DFT results

Task: estimate the evGW0@r²SCAN result for Ba3SSe2 [P-3m1] (on the lattice of Pb3SSe2).
Answer: theoretical direct band gap 2.862 eV

Q: What does GGA-PBEsol give for W2AlC [P63/mmc, #194] (remark: without LO-TO splitting)?
A: The highest-frequency Γ mode without LO–TO splitting is 702 cm⁻¹.

Task: estimate the BLYP result for AgTlGeH6 [P312].
Answer: E_f 0.4 eV per atom

Q: What does DD-PBE0 give for Se4O9 [R-3] (-3% biaxial strain in the (0001) plane)?
A: The theoretical direct band gap is 3.615 eV.

Q: What does vdW-DF-C09 give for NaNiO2 [P21/c] (+4.5% shear strain between [100] and [010])?
A: The D(E) averaged from about 0.2 eV below to about 0.2 eV above EF is 0.221 states/eV per atom, the degree of spin polarisation around EF is 92.25 % and the largest atomic spin magnetic moment is 0.712 μ_B.
When unstrained NaNiO2 (monoclinic Jahn-Teller distorted layered structure, C2/m) is measured, the ordered moment is 1 μB (powder, for Ni, neutron diffraction).

Q: What does MACE-MPA-0 (machine-learned potential) give for Ca3PtO4 [I4/mmm, #139]?
A: The volume is 14 Å3/atom.

Task: estimate the r2SCAN meta-GGA result for TiAl3-type Pd3In [I4/mmm] (at 7.5 GPa).
Answer: frequency of the lowest Γ-point optical mode (negative values denote imaginary frequencies) 146.7 cm⁻¹

Q: What does PET-MAD-S 1.6 (machine-learned potential) give for monoclinic HfO2 [P21/c] (-2.4% uniaxial strain along [100])?
A: The volume is 11 Å3/atom.
When unstrained HfO2 (P21/c) is measured, the volume is 11.53 Å³/atom (diffraction).

Q: What does r2SCAN meta-GGA give for Ti4CdC2P [P-6m2, #187]?
A: The E_f is -0.9 eV per atom.

Task: estimate the HSE06 hybrid DFT result for La4Pd3O8 [I4/mmm, #139] (+1.6% biaxial strain parallel to (001)).
Answer: D(E) averaged from about 0.4 eV below to about 0.4 eV above EF 0.133 states/eV per atom, strain energy 9.544 meV atom⁻¹ and average in-plane stress (tensile positive) 6.370 GPa

Task: estimate the DFT-LDA result for Hf2RhZn [Fm-3m, #225].
Answer: D(E) averaged from about 0.2 eV below to about 0.2 eV above EF 0.872 states/eV per atom and average band velocity magnitude at EF 3.800 10⁵ m/s

Q: What does MACE-MPA-0+D3(BJ) (machine-learned potential) give for Sr3Bi2Se6 [R-3m, #166] (uniaxial strain ε = -1.5% along [1-100])?
A: The strain energy is 1.152 meV atom⁻¹ and the longitudinal stress in uniaxial tension (+) or compression (−) is -0.830 GPa.

Task: estimate the HSE06 hybrid DFT result for Ag3H2F [Immm] (at 1.5 GPa).
Answer: D(E) averaged from about 0.2 eV below to about 0.2 eV above EF 0.033 states/eV per atom

Task: estimate the DFT-LDA result for Ta4Pt [I4/m, #87].
Answer: D(E) averaged from about 0.4 eV below to about 0.4 eV above EF 0.779 states/eV per atom

Q: What does r2SCAN meta-GGA give for MgSc2O [R-3m, #166]?
A: The ρλ figure of merit for basal-plane transport is 16.35 10⁻¹⁶ Ω m² and the c-axis resistivity scaling figure of merit (ρ0λ) is 21.03 10⁻¹⁶ Ω m².

Task: estimate the rev-vdW-DF2 result for GaBP2 [R3m, #160].
Answer: bulk modulus 106 GPa

Q: What does HSE06 hybrid DFT give for CsCaScF6 [P-6]?
A: The bulk modulus is 71 GPa.

Q: What does PET-OMat-S (machine-learned potential) give for Zr2TaSi2 [P4/mbm, #127]?
A: The volume is 18 Å3/atom.

Q: What does r2SCAN meta-GGA give for CaCdCu4O6 [Pmm2, #25]?
A: The volume is 12 Å3/atom.

Q: What does GGA-PBEsol give for YTiNO2 [I212121, #24]?
A: The E_f is -2.8 eV per atom.

Q: What does r²SCAN+D3(BJ) give for CdSn3O4 [Amm2, #38] (+1% biaxial strain parallel to (001))?
A: The frequency of the lowest Γ-point optical mode (negative values denote imaginary frequencies) is 75.09 cm⁻¹.

Q: What does PET-OMat-S+D3(BJ) (machine-learned potential) give for K2ZrH6 [P-62m, #189]?
A: The single-crystal elastic constant C44 is 24.19 GPa, the ν_VRH is 0.227, the polycrystalline longitudinal sound velocity is 5.363 km s⁻¹, the polycrystalline shear wave velocity is 3.188 km s⁻¹ and the elastic Debye temperature θD is 452.9 K.

Task: estimate the PBEsol+D3(BJ) result for Ga4Te3Se [P3m1, #156].
Answer: conduction-band effective mass 0.12 m_0

Q: What does PET-OMAD-S (machine-learned potential) give for NbWGe [P-62m, #189]?
A: The single-crystal elastic constant C44 is 111.0 GPa, the ν_VRH is 0.303, the polycrystalline longitudinal sound velocity is 5.342 km s⁻¹, the polycrystalline shear wave velocity is 2.839 km s⁻¹ and the elastic Debye temperature θD is 376.3 K.